At the rev-vdW-DF2 level, InSi2HS in No. 156 (remark: without LO-TO splitting) shows a highest optical phonon frequency at Γ of 2098 cm⁻¹.

At the HSE06 level, the Y-Ni-In compound YNi4In in No. 216 (remark: without LO-TO splitting) shows a highest optical phonon frequency at Γ of 296 cm⁻¹.

According to PBEsol, Cs2CdHgSb2 in P-6m2 (remark: without LO-TO splitting) has a highest optical phonon frequency at Γ of 158 cm⁻¹.

At the MS-PBEl level, the Y-Pd compound YPd in No. 63 shows an average DOS within approximately ±0.2 eV of the Fermi level of 0.677 states/eV per atom and a ⟨vF⟩ of 4.699 10⁵ m/s.

According to r2SCAN+D3(BJ)-ATM, InBiV2O8 in I-4m2 has a ΔHf of -2.15 eV atom⁻¹.

At the LDA level, TaSi3C4 in No. 160 (remark: doubtful: it includes the strain energy of another functional's geometry) shows a ΔHf of -0.04 eV atom⁻¹.

According to PBEsol, VCr3B2 (vanadium chromium boride) in No. 42 has an average DOS within approximately ±0.4 eV of the Fermi level of 0.779 states/eV per atom and a highest Γ-point phonon frequency of the simulation cell of 681.9 cm⁻¹.

According to HISS, InGa2BAs4 in R3m (-0.8% biaxial strain in the (0001) plane) has an elastic strain energy of 1.494 meV atom⁻¹ and an average in-plane normal stress (+ tensile, − compressive) of -1.421 GPa.

At the MACE-MPA-0 (machine-learned potential) level, In2PBi in No. 122 shows a lowest optical-branch frequency at the BZ center (negative for an imaginary mode) of 37.47 cm⁻¹.

At the PBEsol level, In2AlGaSe6 (indium aluminum gallium selenide) in No. 1 (at 8 GPa) shows a cell volume per atom of 22.4 Å³/atom.

According to LDA, MgAl2Te4 (magnesium aluminum telluride) in No. 166 has a harmonic average of the effective mass of holes over crystal directions of 1.226 m₀.

According to GW (G0W0@r2SCAN), MgZnO2 (magnesium zinc oxide) in No. 123 (-0.5% uniaxial strain along [110]) has a calculated minimum vertical band gap of 5.060 eV. In experiments on MgZnO2 (alloy, P63mc), the band gap is 4.5 eV (film).

At the r²SCAN level, Al2In2NPAs2 in Amm2 shows a nearest-neighbor distance averaged over In atoms of 2.427 Å.

According to PBEsol+DMFT, ScZrRu2 in Fm-3m has a largest long-lived d-shell local moment in the paramagnetic state of 0.000 μB, a highest instantaneous on-site magnetic moment of the d electrons of 1.444 μB and a mass enhancement m*/m of 1.063.

At the PET-OMat-S (machine-learned potential) level, GaAlN2 in Pmn21 shows an average lattice thermal conductivity at 300 K of 114.3 W/m·K and an isotopically pure lattice thermal conductivity κ_pure at 300 K, averaged over x, y and z of 120.8 W/m·K.

According to LDA, Cd3PbSeTe3 in R3m has a cell volume per atom of 34.2 Å³/atom.

According to LDA, Pd5SnGe (palladium tin germanide) in No. 123 has an average DOS within approximately ±0.2 eV of the Fermi level of 0.169 states/eV per atom.

At the LDA level, YSH in No. 194 (remark: without LO-TO splitting) shows a highest optical phonon frequency at Γ of 1260 cm⁻¹.

At the HSE06 level, Pt4AlGa3Ge4 (platinum aluminum gallium germanide) in No. 215 (-2% uniaxial strain along [001]) shows a cell volume per atom of 17.5 Å³/atom.

At the HSE12 level, LuCoC2 (lutetium cobalt carbide) in No. 38 (+2.25% shear strain between [001] and [010]) shows an elastic strain energy of 2.995 meV atom⁻¹ and a shearing stress of 3.764 GPa.

At the WC level, Ca5SeS3Te in No. 8 shows a calculated bandgap energy of 1.92 eV.

According to r²SCAN, Cd2VO4 in C2/m (remark: doubtful) has a conduction-band effective mass of 0.36 m₀.

According to PET-OMAD-S (machine-learned potential), Cu2SiSe3 in No. 44 has a lowest optical-branch frequency at the BZ center (negative for an imaginary mode) of 55.79 cm⁻¹.

At the LDA level, InAl2P2Bi in No. 119 shows a calculated bandgap energy of 0.47 eV.

According to r2SCAN+D3(BJ), Sr2Ca2Mg2Sb3As in No. 8 has a cell volume per atom of 30.0 Å³/atom.

According to PBEsol, Cs2NaRhCl6 (cesium sodium rhodium chloride) in No. 225 has a harmonic average of the effective mass of holes over crystal directions of 3.135 m₀, a G_Hill of 13.20 GPa, an aggregate Young's modulus Y (VRH) of 33.48 GPa, a stiffness matrix element C11 of 44.75 GPa and a stiffness matrix element C12 of 13.65 GPa.

According to HSE06, Zn3Ga2Se6 (zinc gallium selenide) in No. 146 (+2% uniaxial strain along [0001]) has a calculated minimum vertical band gap of 2.246 eV.

According to r²SCAN, Mg2Nb2O7 (magnesium niobium oxide) in No. 12 has a density ρ of 3.876 g/cm³, a mean NN distance of 1.887 Å, a lattice parameter a of 6.596 Å, a b of 8.725 Å, a unit cell dimension c of 5.274 Å and a cell angle beta (conventional cell) of 102.1 deg.

According to PET-OMAD-S (machine-learned potential), MgYGaO4 (magnesium yttrium gallium oxide) in No. 74 has a G_Hill of 74.65 GPa, an aggregate Young's modulus Y (VRH) of 192.3 GPa, a Poisson's ratio from the Hill-averaged bulk and shear moduli of 0.288, a speed of sound (longitudinal, polycrystalline) of 7.169 km s⁻¹, a polycrystalline transverse sound velocity of 3.910 km s⁻¹ and a Debye temperature from elastic constants of 567.2 K.

According to PET-OMat-S (machine-learned potential), Ba4N2Se in No. 63 (remark: without LO-TO splitting) has a highest optical phonon frequency at Γ of 413 cm⁻¹.

At the PET-OMat-S (machine-learned potential) level, In3GaAs3Sb in No. 6 (-0.75% uniaxial strain along [001]) shows a lowest optical-branch frequency at the BZ center (negative for an imaginary mode) of 32.74 cm⁻¹.

At the r²SCAN level, Zr4LiZn3 in P4/mmm shows a calculated bandgap energy of 0.00 eV.